Calculated properties

MgCd2 (#69); r²SCAN; D(E) averaged from about 0.4 eV below to about 0.4 eV above EF: 0.342 states/eV per atom
Zr6CI12 (#148), Br-for-I substitution (3-fold site), 1 in 24; revPBE0 (remark: doubtful); calculated largest gap near EF: 1.410 eV; calculated energy gap between occupied and unoccupied states: 1.410 eV
Ni3Si (#139), (100) slab, 8.7 Å film; r²SCAN; D(E) averaged from about 0.2 eV below to about 0.2 eV above EF: 1.048 states/eV per atom
RhO2 (#205), (001) slab, 14.4 Å film; r2SCAN+D3(BJ)-ATM; D(E) averaged from about 0.2 eV below to about 0.2 eV above EF: 0.825 states/eV per atom
Hf2N2Se (#194), (11-20) slab, 3.6 Å film; MS-PBEl; valence band maximum below the vacuum level: 5.60 eV
ordered Sc0.25In0.25Al0.5N (#12), (010) slab, 7.6 Å film; HSE06; calculated lowest direct bandgap: 0.841 eV
ordered Cd0.75Zn0.25S (#115), Hg-for-Cd substitution (site 2 of 2), 1 in 12; PBEsol; substitution energy E_sub: 0.91 eV
Au12AgZn3 (#123), neutral Zn-on-Au antisite defect (site 5 of 5), 32-atom cell, from the pure elements; r2SCAN+SOC (remark: doubtful: it includes the strain energy of another functional's geometry); formation energy: -0.15 eV
Be12Au (I4/mmm), Ag substituting for Au, 1 in 4; r²SCAN; lattice parameter a: 7.326 Å; lattice constant c: 4.264 Å; average bond length at the dopant site (20 nearest neighbors): 2.727 Å; lattice volume change on a per-atom basis: 0.172 %
Hf6In5Sb (#65); HSE06; D(E) averaged from about 0.4 eV below to about 0.4 eV above EF: 0.475 states/eV per atom
CdS (#160), (11-20) slab, 4.1 Å film; N12-SX; calculated Eg: 3.35 eV [experiment: bulk CdS (wurtzite, P63mc): band gap = 2.42 eV (at Γ)]
NbRh (#51), (100) slab, 13.6 Å film; SG4 (remark: doubtful: it includes the strain energy of another functional's geometry); specific surface energy: 2.54 J/m2
Zr2Zn3 (#63), (001) slab, 6.3 Å film; MACE-MPA-0 (machine-learned potential); specific surface energy: 1.54 J/m2
Hf2FeIn (#123); mBEEF; D(E) averaged from about 0.2 eV below to about 0.2 eV above EF: 0.771 states/eV per atom
VAlF5 (Immm); r2SCAN+D3(BJ)-ATM; largest single-site spin moment (m_max): 2.413 μB
Ba2AuInO4 (#123), neutral Ba-site vacancy, 32-atom cell; r2SCAN+rVV10 (remark: doubtful: the moment doesn't fit the electron count, so bands are partly filled on this k-mesh); net μ_spin per cell: 1.778 μB; largest single-site spin moment (m_max): 0.160 μB
Hf2ZrC2N (#156); LDA; D(E) averaged from about 0.2 eV below to about 0.2 eV above EF: 0.169 states/eV per atom
TaSi2C3 (Cmc21), (110) surface, 9.8 Å film; PBEsol; vacuum work function: 3.52 eV
YGe3 (#63), (100) slab, 10.0 Å film; PBEsol; specific surface energy: 1.35 J/m2
MnFeS3 (#11), (010) slab, 9.7 Å film; HSE06 (remark: doubtful: it includes the strain energy of another functional's geometry); specific surface energy: 0.81 J/m2
LaHBr2 (#194), freestanding sheet, 2 layers; r2SCAN+D3(BJ); cleavage energy Ecl: 0.22 J/m2
AlSiP3 (#62), (100) slab, 5.9 Å film; MS0 (remark: doubtful: the cells may differ in a second way, such as a distortion that only some of them made, so their differences needn't come from the stated change); valence band maximum below the vacuum level: 5.45 eV
stishovite (SiO2); PBEsol; volume per atom: 7.9 A^3/atom [experiment: volume = 7.79 Å³/atom (diffraction)]
Ag5Cu4 (#157); MEAM (force field); volume per atom: 14.8 A^3/atom